Computed values

Calculations on Ge1 Pd1 in P4/nmm with GGA-PBEsol yield a volume per atom of 15 A^3/atom. Experimentally, Ge1 Pd1 (Pnma) has a volume of 15.75 Å³/atom (diffraction).
With GGA-PBEsol, we obtain for ZnV2O6 in Amm2 (at 8 GPa) a volume per atom of 13 A^3/atom. In the lab, ZnV2O6 (C2) at ambient pressure shows a volume of 11.07 Å³/atom (diffraction).
Calculations on As1 Au1 O2 in P2₁/m with r²SCAN yield a volume per atom of 16 A^3/atom.
With SG4, we obtain for Cr2 V1 in Fd-3m a volume per atom of 12 A^3/atom.
Calculations on In2Te in P-3m1 with HSEsol+SOC yield a volume per atom of 30 A^3/atom.
With PET-OMAD-S (machine-learned potential), we obtain for Cd1 Cu2 S2 Si1 Te2 in Fmm2 a volume per atom of 23 A^3/atom.
Calculations on Hf1 Nb1 S4 Se4 Sn2 in P-1 with HSE06+D3(BJ) yield a volume per atom of 23 A^3/atom.
Calculations on ordered Ba₀.₅Sr₀.₅Au₂ in C2/m with HSE yield a volume per atom of 27 A^3/atom.
Calculations on Ba2 O4 Sn1 in P2₁/m with HSE yield a volume per atom of 20 A^3/atom. When Ba2 O4 Sn1 (I4/mmm) is measured, the volume is 16.17 Å³/atom (diffraction).
Calculations on CaSnN2 in I-42d with vdW-DF-cx yield a volume per atom of 16 A^3/atom.
Calculations on CdPbSb2 in I-42d with PET-OMAD-S (machine-learned potential) yield a volume per atom of 36 A^3/atom.
With GGA-PBEsol, we obtain for Sn1 Zn2 Zr2 in Cmmm a volume per atom of 18 A^3/atom.
Calculations on Al2CO in R-3m with LDA yield a volume per atom of 10 A^3/atom.
Calculations on Ag1 Al1 Zr1 in P-6m2 with HSE yield a volume per atom of 19 A^3/atom.
Calculations on C3 Hf1 Ta2 in P-3m1 with MS1 yield a volume per atom of 13 A^3/atom.
With r2SCAN+SOC, we obtain for FeB-type ZrSi a volume per atom of 18 A^3/atom. Measurements on it find a volume of 17.41 Å³/atom (diffraction).
With GGA-PBEsol, we obtain for Ga1 La1 Si1 in C2/m a volume per atom of 21 A^3/atom.
Calculations on Cu1 Hf1 Sc2 in P4/mmm (-0.5% strain applied along the [001] axis) with LDA yield a volume per atom of 19 A^3/atom.
With GGA-PBEsol, we obtain for ScSi2 in P6/mmm a volume per atom of 16 A^3/atom. When ScSi2 (P6/mmm) is measured, the volume is 15.02 Å³/atom (diffraction).
With r²SCAN, we obtain for Mg4TaNbN6 in C2 a volume per atom of 10 A^3/atom.
Calculations on Cu2TeI6 in R-3 with HSE06+D3 yield a volume per atom of 37 A^3/atom.
With HSE, we obtain for L12-ordered Fe₃Pt a volume per atom of 14 A^3/atom. Experiment gives Fe3Pt (Pm-3m) a volume of 14.49 Å³/atom (diffraction).
With HSE, we obtain for Ge3 Pt2 Zr1 in Pm a volume per atom of 19 A^3/atom.
With MS-B86bl, we obtain for Mg1 Mo2 Rh3 in P4/mmm a volume per atom of 15 A^3/atom.
With optB88-vdW, we obtain for Ge1 Nb1 Ru2 in Fm-3m a volume per atom of 15 A^3/atom.
With r²SCAN, we obtain for β-Al₂TiO₅ (-2.4% strain applied along the [010] axis) a volume per atom of 10 A^3/atom.
Calculations on K2TeSe3 in Cc with MACE-MPA-0 (machine-learned potential) yield a volume per atom of 36 A^3/atom.
Calculations on Al1 Ga1 In1 N3 in P3m1 (-1% strain applied along the [0001] axis) with PET-OMAD-S (machine-learned potential) yield a volume per atom of 12 A^3/atom.
With HSE06+D3(BJ), we obtain for As1 Co1 O4 in C2/m (-1.2% (100) biaxial strain) a volume per atom of 10 A^3/atom.
With HSE, we obtain for Cu1 Ge2 Mn1 Y1 in I-4m2 (remark: doubtful) a volume per atom of 18 A^3/atom.
With EAM (force field), we obtain for Ta2 Ti1 W3 in P-3m1 a volume per atom of 17 A^3/atom.
With GGA-PBEsol, we obtain for Pt3Au2Cu in P-3m1 a volume per atom of 15 A^3/atom.